{"formula": "TiRuSi", "sg": "Pnma", "case": "uniaxial strain ∥ [010]: -2%", "expt.": "unstrained TiRuSi (Ima2): volume 14.16 Å³/atom (diffraction)", "xc": "r²SCAN+D3(BJ)", "V/N [Å^3/atom]": 14.1}
{"formula": "2H-TaTe2", "sg": "P63/mmc", "expt.": "TaTe2 (C2/m): volume 26.32 Å³/atom (diffraction)", "xc": "r²SCAN+rVV10", "V/N [Å^3/atom]": 27.7}
{"formula": "PtAuPb₂", "sg": "R3̄m", "xc": "r2SCAN", "V/N [Å^3/atom]": 24.4}
{"formula": "NiZn7", "sg": "Fm-3m", "case": "-3.6% biaxial strain in the (111) plane", "xc": "PBEsol", "V/N [Å^3/atom]": 12.7}
{"formula": "ordered GaP₀.₂₅As₀.₂₅Sb₀.₅", "sg": "Amm2", "case": "at 1 GPa", "xc": "MACE-MPA-0 (machine-learned potential)", "V/N [Å^3/atom]": 25.4}
{"formula": "La₂Rh₄FeBi₃", "sg": "P4̄m2", "xc": "HSE06", "remark": "not the ground state", "V/N [Å^3/atom]": 22.0}
{"formula": "TaPd", "sg": "R-3m", "xc": "r2SCAN", "V/N [Å^3/atom]": 16.3}
{"formula": "VSe", "sg": "Cmcm", "case": "uniaxial strain ∥ [010]: +1.5%", "expt.": "unstrained VSe (P63/mmc): volume 16.59 Å³/atom (diffraction)", "xc": "PBEsol", "V/N [Å^3/atom]": 16.9}
{"formula": "Al₅NPAs₃", "sg": "R3m", "case": "at 1.5 GPa", "xc": "PET-MAD-S 1.6 (machine-learned potential)", "V/N [Å^3/atom]": 19.4}
{"formula": "ordered Ca₂Si₀.₅Ge₀.₅O₄", "sg": "Cmmm", "xc": "SevenNet-0 (machine-learned potential)", "V/N [Å^3/atom]": 11.4}
{"formula": "SrSnO₃", "sg": "R3̄", "expt.": "SrSnO3 (Pnma): volume 13.13 Å³/atom (diffraction)", "xc": "PET-MAD-S 1.6 (machine-learned potential)", "V/N [Å^3/atom]": 14.7}
{"formula": "C40 TiSi₂", "sg": "P6₂22", "case": "biaxial ε∥ = +2%, (101̄0) plane", "expt.": "unstrained TiSi2 (Fddd): volume 14.14 Å³/atom (diffraction)", "xc": "HSE06", "V/N [Å^3/atom]": 14.4}